First-principles data

CaPbSSe (R3m) | r2SCAN meta-GGA | volume 26.6 Å³ per atom
CrAl (Pm-3m) | DFT (PBEsol) (remark: not the ground state) | volume 13.6 Å³ per atom
CdTiN2 (R-3m) | DFT-LDA | volume 11.0 Å³ per atom
Pb4CdSTe4 (R-3m), ε_[1-100] = +1%, uniaxial | HSE06 hybrid DFT | calculated smallest direct gap 1.080 eV | energy relative to the unstrained cell 0.418 meV/atom | uniaxial stress, positive in tension 0.416 GPa
Ti3Nb3Au2 (R32) | PET-MAD-S 1.6 (machine-learned potential) | formation energy -0.28 eV per atom
wurtzite AlSb (P63mc), +1.5% biaxial strain in the (0001) plane | PET-OMAD-S (machine-learned potential) | volume 29.7 Å³ per atom [observed: unstrained AlSb (F-43m): volume 28.86 Å³/atom (diffraction)]
La2AgF8 (C2/m) | DFT (PBEsol) | lowest optical phonon at the zone centre (negative if imaginary) 47.13 cm⁻¹
Cu2GaGe3 (P-4m2) | vdW-DF2 (remark: doubtful: it includes the strain energy of another functional's geometry) | formation energy 0.33 eV per atom
Ba2AgCu (R3m) | DFT-LDA | density of states within about 0.2 eV of the Fermi level 0.677 states/eV per atom | mean Fermi velocity 3.661 10⁵ m/s
GaGe2Bi (I-42d), constrained to the GaGe2Sb lattice | DFT-LDA | calculated band gap 0.00 eV
La2HfZrGe2 (Immm) | optB88-vdW | calculated band gap 0.00 eV
Sn5Ge4Si (I-4) | MACE-MPA-0 (machine-learned potential) | transverse speed of sound in a polycrystal 1.972 km/s | elastic Debye temperature 216.3 K
AlGa3SiO8 (Cm) | r2SCAN meta-GGA | formation energy -2.48 eV per atom
Ti2TaGe6 (C222) | DFT (PBEsol) | elastic Debye temperature 475.1 K
Cu2CrS4 (P-42m), (001) biaxial strain, ε∥ = +2%, ε⊥ = 0 | rVV10 | lowest optical phonon at the zone centre (negative if imaginary) 89.08 cm⁻¹
GaAlNP (R3m) | DFT (PBEsol) | lowest optical phonon at the zone centre (negative if imaginary) 68.41 cm⁻¹
Sr2MgZr3N6 (C2/m) | DFT (PBEsol) | hole mass (harmonic mean over directions) 0.417 m_e | shear modulus (Hill average) 109.0 GPa | Young's modulus (Hill average) 268.3 GPa | highest zone-centre vibration of the computed cell 605.4 cm⁻¹ | Poisson's ratio (Hill average) 0.231 | longitudinal speed of sound in a polycrystal 7.393 km/s
PdNi2Ga (P4/mmm), constrained to the PdNi2Al lattice | DFT (PBEsol) | density of states within about 0.2 eV of the Fermi level 0.904 states/eV per atom | mean Fermi velocity 2.552 10⁵ m/s | spin polarisation near the Fermi level -41.71 % | largest spin moment on one atom 0.343 μB
InGa2AlSb4 (P-42m) | optB88-vdW | shear modulus (Hill average) 23.40 GPa | Young's modulus (Hill average) 59.22 GPa | elastic constant C11 64.42 GPa | elastic constant C12 30.50 GPa | elastic constant C13 30.96 GPa | elastic constant C33 65.04 GPa
CaF2-type NiSi2 | DFT-LDA | volume 12.8 Å³ per atom [observed: volume 13.17 Å³/atom (diffraction)]
MgCdSe2 (R3m) | DFT (PBEsol) (remark: without LO-TO splitting) | highest zone-center phonon frequency 277 cm⁻¹
Mg3CdO4 (P-6m2) | DFT-LDA | volume 11.9 Å³ per atom
FeMo5Ge2 (P-4m2) | PBEsol+DMFT | largest lasting moment of a d shell in the paramagnet 1.085 μB | largest instantaneous moment of a d shell 2.077 μB | mass enhancement of the quasiparticles 1.681
VO2(R), at 4.5 GPa | DFT-LDA | lowest optical phonon at the zone centre (negative if imaginary) -194.8 cm⁻¹
SiPb (Ibam), constrained to the SiSn lattice | r2SCAN meta-GGA | calculated band gap 0.00 eV
Ti2SiO6 (P-31m) | rigid-ion Morse (force field) | volume 9.6 Å³ per atom
BeZn4Se5 (I-4) | DFT (PBEsol) | volume 21.1 Å³ per atom
ordered RhCd0.5Hg1.5 (Cmmm) | HSE06 hybrid DFT | elastic Debye temperature 216.8 K
CdHgZn2S4 (I-42m) | PET-OMat-S (machine-learned potential) | lowest optical phonon at the zone centre (negative if imaginary) 49.67 cm⁻¹
NbAs (I4_1md), [100]–[001] shear strain: +1.8% | r2SCAN meta-GGA | lowest optical phonon at the zone centre (negative if imaginary) 147.9 cm⁻¹
Ti2FeB6 (R-3m) | r2SCAN+SOC | density of states within about 0.2 eV of the Fermi level 0.317 states/eV per atom | largest spin moment on one atom 3.121 μB | largest orbital moment on one atom, in size 0.043 μB
W2P3 (P-6m2) | vdW-DF | formation energy -0.29 eV per atom